At the r²SCAN level, CoRh2Se2 (#72) shows a largest spin magnetic moment in an atom-centered sphere of 1.17 μ_B. At the r²SCAN level, VCrRhPt (I-4m2) shows a largest spin magnetic moment in an atom-centered sphere of 2.82 μ_B. According to r²SCAN, ZrFe2SiP (I4mm) has a largest spin magnetic moment in an atom-centered sphere of 0.72 μ_B. According to r2SCAN+rVV10, CaNpBr6 (#12) has a largest spin magnetic moment in an atom-centered sphere of 2.96 μ_B. According to r²SCAN, CaZn2IrO6 (#15) has a largest spin magnetic moment in an atom-centered sphere of 1.04 μ_B. At the r²SCAN level, ScHfCr4 (#22) shows a largest spin magnetic moment in an atom-centered sphere of 2.88 μ_B and an energy difference E_non-AM − E_AM between the most stable non-altermagnetic and altermagnetic orders of -3.1 meV per magnetic atom. At the r²SCAN level, FeZnSb2 (#164) shows a largest spin magnetic moment in an atom-centered sphere of 2.55 μ_B. At the r²SCAN level, Zr2Co2Al (#127) shows a largest spin magnetic moment in an atom-centered sphere of 1.27 μ_B, an average spin splitting within 1 eV below the valence band maximum of 0.056 eV, a splitting between spin-up and spin-down bands averaged over the bottom 1 eV of empty states of 0.074 eV, a max. current spin polarization P_max of 7 % and an energy difference E_non-AM − E_AM between the most stable non-altermagnetic and altermagnetic orders of 12 meV per magnetic atom. At the r²SCAN level, Hf6Zr2Fe (P-62m) shows a largest spin magnetic moment in an atom-centered sphere of 1.13 μ_B. According to r²SCAN, La2CrN3 (#15) has a largest spin magnetic moment in an atom-centered sphere of 1.78 μ_B and an energy difference E_non-AM − E_AM between the most stable non-altermagnetic and altermagnetic orders of -82 meV per magnetic atom. At the r²SCAN level, NpGa2 (#191) shows a largest spin magnetic moment in an atom-centered sphere of 3.86 μ_B. Experiment gives it an ordered moment of 2.39 μB (for Np, Mössbauer spectroscopy and magnetization). At the r²SCAN level, La2CrSi2 (C2/m) shows a largest spin magnetic moment in an atom-centered sphere of 3.45 μ_B. At the r²SCAN level, CrMo2S4 (#15) shows a largest spin magnetic moment in an atom-centered sphere of 3.22 μ_B. According to r2SCAN+U, Li3Mn3Ti2O10 (P-1) has a largest spin magnetic moment in an atom-centered sphere of 3.36 μ_B. At the r²SCAN level, VRhSb (F-43m) shows a largest spin magnetic moment in an atom-centered sphere of 1.73 μ_B. At the r²SCAN level, ZrVAs (#139) shows a largest spin magnetic moment in an atom-centered sphere of 1.15 μ_B, an average spin splitting within 1 eV below the valence band maximum of 0.239 eV and a splitting between spin-up and spin-down bands averaged over the bottom 1 eV of empty states of 0.21 eV.